Calculated properties

Task: estimate the LDA result for monoclinic CH<sub>5</sub>NO<sub>2</sub> (space group Pc) (at 3 GPa).
Answer: calculated E<sub>g</sub>^dir 3.808 eV

Q: What does LDA give for orthorhombic hafnium oxide (space group Pca2<sub>1</sub>) (uniaxial strain ε = -3% along [001])?
A: The calculated E<sub>g</sub>^dir is 4.445 eV.
In the lab, unstrained HfO2 (monoclinic, P21/c) shows a smallest direct gap of 5.61 eV (powder, 300 K, diffuse reflectance).

Q: What does PET-MAD-S 1.6 (machine-learned potential) give for hexagonal Y<sub>2</sub>Cl<sub>3</sub>I<sub>3</sub> (space group P-6) (remark: doubtful: it relaxed to a cell whose proportions differ from the given one's by over 8%)?
A: The mean atomic volume is 33.3 A^3/atom.

Task: estimate the DD-RSH-CAM result for orthorhombic MgCa<sub>3</sub>F<sub>8</sub> (space group Immm) (in the unit cell of MgCd<sub>3</sub>F<sub>8</sub>).
Answer: calculated E<sub>g</sub>^dir 13.60 eV